{"compound": "CuScAsCl", "space_group": "R3m", "system": "sheet, 1 layer", "method": "PBE+D3(BJ)", "heat of formation [eV atom⁻¹]": -0.6}
{"compound": "SbAsTa2O8", "space_group": "P1", "method": "DFT (PBEsol)", "heat of formation [eV atom⁻¹]": -2.2}
{"compound": "hexagonal LaCl3", "space_group": "P63/m", "method": "DFT (PBE)", "heat of formation [eV atom⁻¹]": -2.5, "observed": "formation enthalpy -263.6 kcal/mol (298 K)"}
{"compound": "HfCoNiSi2 (hafnium cobalt nickel silicide)", "space_group": "I-4m2", "method": "r2SCAN meta-GGA", "heat of formation [eV atom⁻¹]": -0.7}
{"compound": "SrPtIn2 intermetallic", "space_group": "Cmcm", "method": "PET-OMat-S (machine-learned potential)", "heat of formation [eV atom⁻¹]": -0.7}
{"compound": "Li8SiGeO8", "space_group": "Amm2", "method": "DFT-LDA", "heat of formation [eV atom⁻¹]": -2.5}
{"compound": "SnTiSe3S", "system": "nanosheet", "method": "DFT (PBE)", "heat of formation [eV atom⁻¹]": -0.7}
{"compound": "Sn3CaSe2S2", "space_group": "P4/mmm", "method": "vdW-DF-C09", "heat of formation [eV atom⁻¹]": -1.0}
{"compound": "WAu3 intermetallic", "space_group": "Fm-3m", "method": "PET-OMat-S (machine-learned potential)", "heat of formation [eV atom⁻¹]": 0.5}
{"compound": "TaWCo4", "space_group": "P-6m2", "method": "r2SCAN meta-GGA", "remark": "doubtful: it includes the strain energy of another functional's geometry", "heat of formation [eV atom⁻¹]": 0.1}
{"compound": "Ru2PtAg", "space_group": "P3m1", "method": "rSCAN", "remark": "doubtful: it includes the strain energy of another functional's geometry", "heat of formation [eV atom⁻¹]": 0.1}
{"compound": "Y4InN5 (yttrium indium nitride)", "space_group": "Immm", "method": "DFT (PBEsol)", "heat of formation [eV atom⁻¹]": -1.5}
{"compound": "Zr2Co6Cu6P7", "space_group": "Pm", "method": "r2SCAN meta-GGA", "remark": "doubtful: it includes the strain energy of another functional's geometry", "heat of formation [eV atom⁻¹]": -0.5}
{"compound": "ordered AlSe0.5S0.5", "space_group": "R3m", "method": "PET-MAD-S 1.6 (machine-learned potential)", "remark": "doubtful: it includes the strain energy of another functional's geometry", "heat of formation [eV atom⁻¹]": -0.9}
{"compound": "InAlGa2O6 (indium aluminum gallium oxide)", "space_group": "R3", "method": "MACE-MPA-0 (machine-learned potential)", "heat of formation [eV atom⁻¹]": -2.2}
{"compound": "CaCu5-type LaCo5", "space_group": "P6/mmm", "method": "MACE-MPA-0 (machine-learned potential)", "heat of formation [eV atom⁻¹]": 0.0}
{"compound": "FeNiB2 (iron nickel boride)", "space_group": "Pmn21", "method": "BLYP", "heat of formation [eV atom⁻¹]": -0.2}
{"compound": "BAl2InSb2As2", "space_group": "Amm2", "method": "r2SCAN meta-GGA", "heat of formation [eV atom⁻¹]": 0.0}
{"compound": "WHfS4 (tungsten hafnium sulfide)", "space_group": "Pmma", "method": "PET-OMat-S (machine-learned potential)", "remark": "doubtful: it includes the strain energy of another functional's geometry", "heat of formation [eV atom⁻¹]": -1.0}
{"compound": "Sr2TiSnO6", "space_group": "P4/mmm", "method": "BLYP", "heat of formation [eV atom⁻¹]": -2.8}
{"compound": "SbGaSe2S", "space_group": "Pm", "method": "MACE-MPA-0 (machine-learned potential)", "remark": "doubtful: it includes the strain energy of another functional's geometry", "heat of formation [eV atom⁻¹]": -0.3}
{"compound": "RhPb2 intermetallic", "space_group": "I4/mcm", "method": "PET-OMAD-S (machine-learned potential)", "heat of formation [eV atom⁻¹]": -0.1}
{"compound": "Sn2SiGe3", "space_group": "Cm", "method": "r2SCAN meta-GGA", "heat of formation [eV atom⁻¹]": 0.1}
{"compound": "SnAlScPbO6", "space_group": "R3", "method": "r2SCAN meta-GGA", "heat of formation [eV atom⁻¹]": -2.5}
{"compound": "ordered InP0.6As0.4", "space_group": "Imm2", "method": "PET-OMat-S (machine-learned potential)", "heat of formation [eV atom⁻¹]": -0.2}
{"compound": "NiCuSb2 (nickel copper antimonide)", "space_group": "P-3m1", "method": "PET-OMat-S (machine-learned potential)", "heat of formation [eV atom⁻¹]": -0.1}
{"compound": "SnPtSe4", "space_group": "C2/c", "method": "optB88-vdW", "heat of formation [eV atom⁻¹]": -0.4}
{"compound": "Zr2N2ClBr", "space_group": "R3m", "method": "DFT-LDA", "remark": "doubtful: it includes the strain energy of another functional's geometry", "heat of formation [eV atom⁻¹]": -2.1}
{"compound": "demicheleite-(I) (bismuth sulfoiodide)", "method": "PBE+D3(BJ)", "heat of formation [eV atom⁻¹]": -0.6, "observed": "formation enthalpy -116.3 kJ/mol (powder, 298 K, decomposition pressure measurements)"}
{"compound": "Zr3CN2", "space_group": "I4/mmm", "method": "PET-MAD-S 1.6 (machine-learned potential)", "heat of formation [eV atom⁻¹]": -1.7}
{"compound": "Ga2AlIn3S3Se3", "space_group": "Cm", "system": "nanosheet, 1 ML", "method": "r2SCAN+D3(BJ)-ATM", "remark": "doubtful: it includes the strain energy of another functional's geometry", "heat of formation [eV atom⁻¹]": -0.7}
{"compound": "orthorhombic indium monosulfide", "space_group": "Pnnm", "method": "r2SCAN+D3(BJ)-ATM", "heat of formation [eV atom⁻¹]": -0.8, "observed": "formation enthalpy -33 kcal/mol (298 K)"}